CN2NbTi2 (No. 139) was studied in DFT-PBEsol, where its volume equals 10 Å³ per atom.
A neutral vanadium antisite on the Mo site (site 1 of 3) in Mo6TaV (No. 123) (supercell of 32 atoms) was studied in r2SCAN+SOC, where its density of states within about 0.4 eV of the Fermi level equals 0.521 states/eV per atom.
Within OFR2, a neutral Nb-on-Ru antisite (next to 1 Nb, 3 Ta and 4 Ti) in Ti3Ta2NbRu6 (P-3m1) (36-atom cell) is found to have a density of states within about 0.4 eV of the Fermi level of 0.839 states/eV per atom.
Within DFT (LDA), In3Rh2Sc3 (No. 189) is found to have a density of states within about 0.2 eV of the Fermi level of 0.669 states/eV per atom.
Within PBEsol+SOC, a B_C center in C4CoHgN4Se4 (No. 82) (x_B = 12.5%) is found to have a net spin moment of the cell of 6.989 μB, a largest spin moment on one atom of 2.572 μB and a largest orbital moment on one atom, in size of 0.148 μB.
Within DFT-HSE06, the (110) surface of Fe4NiAl5 (P4/mmm) (8.1 Å film) is found to have a density of states within about 0.2 eV of the Fermi level of 0.300 states/eV per atom, a spin polarisation near the Fermi level of -14.75 % and a largest spin moment on one atom of 2.887 μB.
Within PET-OMat-S (machine-learned potential), the (010) surface of Pt3Si (C2/m) (11.7 Å film) is found to have a surface energy of 1.5 J/m².
Within DFT-PBEsol, GeSi2Ti3Zr3 (No. 189) is found to have a formation energy of -0.8 eV per atom.
Within DFT-r2SCAN, FeN2 (iron dinitride) (No. 58) (remark: doubtful: it relaxed to a cell whose proportions differ from the given one's by over 8%) is found to have a volume of 8 Å³ per atom.
Within DFT-r2SCAN, HfLa2Pt4Sc2Zr (No. 21) is found to have a bulk modulus of 112 GPa.
Co8CrHf3 (No. 160) was studied in DFT-r2SCAN, where its lattice constant a equals 4.828 Å and its lattice constant c equals 23.69 Å.
Pb substituting for Ru in Ba2LaRuO6 (R-3) (1 in 4) was studied in PBEsol+DMFT (remark: not the ground state), where its largest lasting moment of a d shell in the paramagnet equals 2.175 μB and its largest instantaneous moment of a d shell equals 2.550 μB.
A (010) slab of CoNbP (No. 62) (film thickness 3.6 Å) was studied in DFT-r2SCAN, where its density of states within about 0.2 eV of the Fermi level equals 0.641 states/eV per atom.
Within PET-OMAD-S (machine-learned potential), ScPtPdZn (I-4m2) (remark: without LO-TO splitting) is found to have a highest zone-center phonon of 259 cm⁻¹.
A Cd_Sn center in 4H-tin(IV) sulfide (No. 186) (1/18 substitution) was studied in DFT (LDA) (remark: doubtful: the moment doesn't fit the electron count, so bands are partly filled on this k-mesh), where its computed widest gap near the Fermi level equals 0.492 eV and its computed gap between filled and empty levels equals 0.000 eV. When undoped SnS2 (4-layer polytype, P63mc) is measured, the band gap is 2.22 eV (optical absorption).
A neutral Pd vacancy in Pd2Te3 (R-3m) (35-atom cell) was studied in DFT-PBEsol, where its density of states within about 0.4 eV of the Fermi level equals 0.541 states/eV per atom.
Co2AgAl (P3m1) was studied in DFT-r2SCAN, where its volume equals 13 Å³ per atom.
A Ca_Sr center in AsSbSr4 (No. 123) (1/16 substitution) was studied in r2SCAN+D3(BJ)+SOC, where its density of states within about 0.4 eV of the Fermi level equals 0.459 states/eV per atom.
Within PET-OMAD-S (machine-learned potential), an Ag_Hg center (site 3 of 5) in Hg5Te6Zn (No. 156) (1/15 substitution) is found to have a substitution energy of 0.5 eV.
Within HISS, a (11-20) slab of BaZrO3 (BZO) (No. 167) (film thickness 11.8 Å) is found to have an ionization energy of 7.4 eV.
A Mn_Pt center in fct CoPt (1/16 substitution) was studied in r2SCAN+rVV10, where its density of states within about 0.4 eV of the Fermi level equals 0.840 states/eV per atom, its spin polarisation near the Fermi level equals -63.59 %, its net spin moment of the cell equals 41.78 μB and its largest spin moment on one atom equals 3.664 μB.
A neutral V_Te center (8-fold site) in Au2Te2Y7 (No. 44) (33-atom cell, chemical potentials of the pure elements) was studied in DFT-PBEsol, where its formation energy equals 4.2 eV.
Within sX-LDA, a S_Se center (3-fold site) in a sheet of Bi2Se2Te (x_S = 7.14%) is found to have a computed widest gap near the Fermi level of 1.203 eV and a computed gap between filled and empty levels of 1.203 eV.
A (001) slab of Lu2Pt (No. 62) (film thickness 12.7 Å) was studied in DFT-r2SCAN, where its surface energy equals 1.2 J/m².
Within DFT-PBEsol, CaPt5Y4 (No. 123) is found to have a density of states within about 0.2 eV of the Fermi level of 0.480 states/eV per atom, a shear modulus (Hill average) of 43.72 GPa, a Young's modulus (Hill average) of 115.3 GPa, an elastic constant C11 of 171.0 GPa, an elastic constant C12 of 72.30 GPa and an elastic constant C13 of 75.39 GPa.
Within DFT-HSE06, the (010) surface of HfNb2P (Cmcm) (4.9 Å film) (remark: doubtful: it includes the strain energy of another functional's geometry) is found to have a surface energy of 2.4 J/m².
Sr substituting for Na in KNa2BO3 (Pmmn) (1 in 8) was studied in DFT-r2SCAN, where its computed widest gap near the Fermi level equals 3.142 eV and its computed gap between filled and empty levels equals 0.000 eV.
Within DFT-PBEsol, a neutral V_Gd center (site 2 of 2) in Gd2O4Zn (No. 12) (28-atom cell, chemical potentials of the pure elements) is found to have a formation energy of 13.0 eV.
Within DFT-HSE06, Y3Rh2AuZn3 (P31m) is found to have a density of states within about 0.4 eV of the Fermi level of 0.441 states/eV per atom.
Cl substituting for Se in YAgSSe (P21) (1 in 8) was studied in SevenNet-l3i5 (machine-learned potential), where its substitution energy equals -0.6 eV.
A (100) slab of Au3Sb2Sn (No. 139) (film thickness 6.0 Å) was studied in DFT-r2SCAN, where its mean distance to the nearest neighbour equals 2.761 Å, its distance between the film's outermost nuclei equals 3.998 Å and its shortest distance between two atoms equals 2.737 Å.
Within DFT-r2SCAN, a Cd_Ga center (site 2 of 4) in Al4AsGa4Sb7 (No. 8) (x_Cd = 25%) is found to have a lattice constant a of 14.41 Å, a lattice constant b of 4.312 Å, a lattice constant c of 15.10 Å, a mean distance from the doped site to its 4 nearest neighbours of 2.780 Å and a change in volume per atom of 2.047 %.